At the r2SCAN+rVV10 level, Sc₂CoAgSn₂ intermetallic (Pmc2₁, #26) shows a V/N of 19.8 Å3/atom.
At the r²SCAN level, BaSn2P2 (R-3m) shows a V/N of 27.9 Å3/atom.
At the r2SCAN+rVV10 level, Li₂CaGeO₄ (lithium calcium germanate) (I4̄2m, #121) shows a V/N of 10.7 Å3/atom. In the lab, Li2CaGeO4 (I-42m) shows a volume of 10.89 Å³/atom (diffraction).
According to r2SCAN+rVV10, Bi3SbSe6 (P21/m) has a V/N of 29.3 Å3/atom.